CdZn3S4 in R3m was studied in RS-DDH, where its calculated Eg^dir equals 2.898 eV. As measured, Cd0.25Zn0.75S (alloy, P63mc) has a band gap of 3.2 eV (film, optical absorption).
Within TASK, BaO6Ta2 in No. 162 (-1.5% biaxial strain parallel to (11-20)) is found to have a calculated Eg^dir of 5.621 eV. When unstrained BaO6Ta2 (tetragonal, P4/mbm) is measured, the band gap is 3.8 eV.
AgBaBiSr in No. 216 was studied in DFT (PBEsol) (remark: doubtful: the gap is so narrow that the bands may be crossed or inverted), where its calculated Eg^dir equals 0.471 eV.
Within HSE06 hybrid DFT, Al3GaN3P in No. 8 (-1.5% biaxial strain parallel to (010)) is found to have a calculated Eg^dir of 1.093 eV, a strain energy Es of 5.589 meV/atom and a direction-averaged in-plane stress σip (positive for tension) of -4.667 GPa.
CaGeO6Se in No. 149 was studied in DFT-LDA, where its calculated Eg^dir equals 3.115 eV.
Within HSE06 hybrid DFT, zinc-blende BeS (+2% (110) biaxial strain, out-of-plane dimension fixed) is found to have a calculated Eg^dir of 6.479 eV.
γ-TeO2 in P212121 (-2.4% uniaxial strain along [100]) was studied in r2SCAN meta-GGA, where its calculated Eg^dir equals 3.675 eV. Experiment gives unstrained TeO2 (alpha-TeO2 (paratellurite), P41212) a smallest direct gap of 3.79 eV (powder, diffuse reflectance spectroscopy).
CaGaOP in No. 156 was studied in SCAN, where its calculated Eg^dir equals 2.891 eV.
Bi4S3Sb2 in No. 164 (+2.25% biaxial strain parallel to (0001)) was studied in HSE06+D3, where its calculated Eg^dir equals 0.930 eV, its strain energy Es equals 8.821 meV/atom and its direction-averaged in-plane stress σip (positive for tension) equals 2.211 GPa.
In3Ru in No. 136 (under +2.4% shear between [001] and [110]) was studied in r2SCAN meta-GGA, where its calculated Eg^dir equals 0.772 eV.
Within HSE12s, KSr2AsO in P4/mmm is found to have a calculated Eg^dir of 1.272 eV and a reciprocal of the direction-averaged inverse hole effective mass of 0.353 m₀.
Within TASK, C8PbSi7 in No. 115 is found to have a calculated Eg^dir of 1.369 eV.
Within HSEsol, SiGe in P4322 (+2.4% uniaxial strain along [001], other dimensions held) is found to have a calculated Eg^dir of 0.949 eV.
GaIrMgTi in No. 216 (+2% strain along [111], no Poisson relaxation) was studied in WC, where its calculated Eg^dir equals 1.082 eV.
Al3As4In in No. 6 was studied in DFT-LDA, where its calculated Eg^dir equals 1.203 eV.
Within r²SCAN+SOC, C2CuK in No. 123 is found to have a calculated Eg^dir of 1.944 eV.
Within GAM, As3B6PSb2 in No. 156 is found to have a calculated Eg^dir of 1.344 eV.
HgS3Se3Zn5 in No. 156 was studied in evGW0@r²SCAN, where its calculated Eg^dir equals 1.964 eV.
MgPb2SnTe4 in No. 160 (+2% (11-20) biaxial strain, out-of-plane dimension fixed) was studied in HSE06 hybrid DFT, where its calculated Eg^dir equals 1.153 eV, its strain energy Es equals 6.036 meV/atom and its direction-averaged in-plane stress σip (positive for tension) equals 1.193 GPa.
Al2As5BGa2 in No. 160 was studied in HSE06 hybrid DFT, where its calculated Eg^dir equals 0.827 eV and its reciprocal of the direction-averaged inverse hole effective mass equals 0.178 m₀.
Within rev-vdW-DF2, Li3PTeSe3 in Cm (+1.5% biaxial strain in the (100) plane) is found to have a calculated Eg^dir of 1.604 eV.
Within r²SCAN0, Al4AsNP2 in No. 160 is found to have a calculated Eg^dir of 1.462 eV.
Within MS2, BrClFr in No. 12 (3 GPa) is found to have a calculated Eg^dir of 2.643 eV.
wurtzite ZnSe in P63mc (+2% biaxial strain in the (11-20) plane) was studied in evGW0@r²SCAN, where its calculated Eg^dir equals 2.552 eV. In experiments on unstrained ZnSe (wurtzite, P63mc), the band gap is 2.8 eV (300 K, direct).
Al2AsIn2P3 in No. 115 was studied in HSE06 hybrid DFT, where its calculated Eg^dir equals 1.966 eV.
Within HSE06 hybrid DFT, TeO3 in R-3c (-0.8% uniaxial strain along [0001]) is found to have a calculated Eg^dir of 2.991 eV.
B2PAs in P-4m2 (-3.6% uniaxial strain along [100], other dimensions held) was studied in DSH, where its calculated Eg^dir equals 1.558 eV.
Within WC, GaInO4Zn in No. 160 is found to have a calculated Eg^dir of 1.200 eV. When GaInO4Zn (R-3m) is measured, the band gap is 3.5 eV (single crystal).
Within WC, GeO4Ti in No. 26 is found to have a calculated Eg^dir of 2.944 eV.
HfO6Pb2Sn in No. 44 was studied in HSE06 hybrid DFT, where its calculated Eg^dir equals 3.214 eV.
Within HSE06+D3(BJ), Sn4TiS4Se6 in P3m1 (+2.25% biaxial strain in the (0001) plane, other dimensions held) is found to have a calculated Eg^dir of 1.044 eV, a strain energy Es of 11.51 meV/atom and a direction-averaged in-plane stress σip (positive for tension) of 3.422 GPa.
Cd4MgTe5 in No. 82 was studied in TASK, where its calculated Eg^dir equals 2.409 eV.